| Crystal | Space group | Case | experiment | Theory | Remark | Result |
|---|---|---|---|---|---|---|
| Ag1 Mg2 Ni1 Sb2 | I-4c2 | - | - | GGA-PBE | - | E$_{f}$ -0.26 eV per atom |
| hcp Ag | P63/mmc | started as hcp | a = 2.93, c = 4.79 Å (diffraction); Ag (phase not stated): density 10.5 g/cm³ (293 K, cubic) | r2SCAN meta-GGA | - | ρ 10.34 g/cm3; average nearest-neighbor distance ⟨d$_{NN}$⟩ 2.888 angstrom; lattice parameter a 2.888 angstrom; c 4.797 angstrom; minimum nearest-neighbour distance for Ag 2.888 angstrom |
| F2 Nb1 Te1 | P4/mmm | - | - | GGA-PBEsol | - | C13 20.32 GPa; C33 253.7 GPa; C44 22.93 GPa; VRH Poisson's ratio 0.324; longitudinal sound velocity v$_{l}$ (polycrystalline) 5.381 km/s; polycrystalline transverse sound velocity 2.746 km/s |
| Ge1 O4 W1 | R-3m | - | - | PET-OMat-S (machine-learned potential) | - | C11 29.82 GPa; C12 36.89 GPa; C13 0.23 GPa; C33 22.60 GPa; C44 5.64 GPa |
| Hf2Ti2NbN5 | Imm2 | - | - | MACE-MPA-0 (machine-learned potential) | without LO-TO splitting | ω$_{max}$(Γ) 540 1/cm |
| Nb1 S8 V3 | C2/m | - | - | DFT-LDA | doubtful: it includes the strain energy of another functional's geometry | E$_{f}$ -1.01 eV per atom |
| Ni2SSe | R-3m | - | - | vdW-DF | - | density of states N(E) averaged over approximately E$_{F}$ ± 0.2 eV 0.808 states/eV per atom; mean carrier speed at the Fermi energy 3.969 10⁵ m/s; isotropic shear modulus μ (Hill approximation) 39.94 GPa; polycrystalline Young's modulus (Hill) 106.7 GPa; C11 157.0 GPa; C12 82.21 GPa |
| vacancy-ordered double perovskite Rb$_{2}$SeBr$_{6}$ | Fm-3m | - | - | PET-MAD-S 1.6 (machine-learned potential) | - | volume per atom 33.5 Å³/atom |
| ordered Cd$_{0.25}$Hg$_{0.75}$Br$_{2}$ | P-42m | biaxially strained by +1% in the (001) plane | - | PBE0@PBE | - | computed direct band gap 3.315 eV |
| S2 Zr1 | - | 2D sheet, biaxial in-plane strain ε = +3% | - | WC | - | electron affinity χ 6.08 eV |
| FeCo2Ni | P4/mmm | +1.2% biaxial strain in the (001) plane | - | GGA-PBEsol | - | strain along the (001) plane normal -1.396 % |
| Al3 As2 P1 | P3m1 | - | - | GGA-PBEsol | - | static dielectric constant κ 11.2 |
| ordered Mg$_{0.75}$Zn$_{0.25}$O | Cmmm | - | - | r2SCAN meta-GGA | - | volume per atom 9.4 Å³/atom |
| Co1 Mn1 Pd2 | Pmmm | biaxially strained by +1.2% in the (100) plane | - | GGA-PBE | - | volume per atom 14.3 Å³/atom |
| Ge1 O4 Zr1 | P4/nbm | - | - | r2SCAN meta-GGA | doubtful | hole conductivity effective mass (directional harmonic mean) 2.144 mₑ |
| Ti3Co3Ge2Si | P-6 | - | - | r2SCAN meta-GGA | - | volume per atom 13.2 Å³/atom |